DFT results

We ran PET-OMat-S (machine-learned potential) on LaYGa2Ge2 in P-3m1, No. 164 (remark: doubtful: this method may have relaxed the cell to another structure than the given one) and found that its lowest optical phonon at the zone centre (negative if imaginary) is 95.30 cm⁻¹.
We ran r²SCAN on InGa3AlN5 in Imm2, No. 44 and found that its formation energy is -0.69 eV/atom.
When RuNbCN in Amm2, No. 38 is calculated with GGA-PBEsol, the density of states within about 0.2 eV of the Fermi level is 0.488 states/eV per atom.
We ran PBEsol+SOC on FeIr3 in I4/mmm, No. 139 and found that its density of states within about 0.2 eV of the Fermi level is 1.078 states/eV per atom, its largest spin moment on one atom is 2.563 μB and its largest orbital moment on one atom, in size is 0.088 μB.
When Rb2AuCuSe2 in C2/m, No. 12 (+2% [100] uniaxial strain) is calculated with r²SCAN, the energy relative to the unstrained cell is 1.172 meV/atom and the uniaxial stress, positive in tension is 0.540 GPa.
When HfTi2S6 in R-3, No. 148 is calculated with HSE06+D3 (remark: without LO-TO splitting), the highest zone-center phonon is 380 cm-1.
When TaRh2Cu in Pmmm, No. 47 is calculated with HSE, the formation energy is -0.60 eV/atom.
When YInGa2N4 in I-4 (-2.4% biaxial strain in the (001) plane) is calculated with r²SCAN, the energy relative to the unstrained cell is 6.860 meV/atom and the mean in-plane stress, positive in tension is -3.450 GPa.
When K2Li2SSe in P4mm, No. 99 is calculated with PET-OMat-S (machine-learned potential), the volume is 23.5 Å³/atom.
We ran PET-OMat-S (machine-learned potential) on Ba2La2InGa3Al4 in I4mm, No. 107 and found that its lowest optical phonon at the zone centre (negative if imaginary) is 50.70 cm⁻¹.
We ran HSE on LaPd4Zn in Cmmm, No. 65 and found that its volume is 18.2 Å³/atom.
We ran PBEsol+D3(BJ) on BaAlGaB2O7 in R3, No. 146 and found that its formation energy is -2.63 eV/atom.
Experimentally, NaSbTe2 (alloy, Fm-3m) has a band gap of 0.47 eV. When NaSbTe2 in P4mm, No. 99 is calculated with GGA-PBEsol (remark: doubtful: the gap is so narrow that the bands may be crossed or inverted), the calculated band gap is 0.08 eV.
We ran rSCAN on SrCa5P3At3 in Cm, No. 8 (pressure: 6 GPa) and found that its volume is 27.8 Å³/atom.
When Ti2TaNbCu8 in C2/m, No. 12 (-1% equibiaxial strain in (010)) is calculated with r²SCAN, the lowest optical phonon at the zone centre (negative if imaginary) is 83.56 cm⁻¹.
We ran r²SCAN on In4Al3Sb6As in R3m and found that its formation energy is -0.24 eV/atom.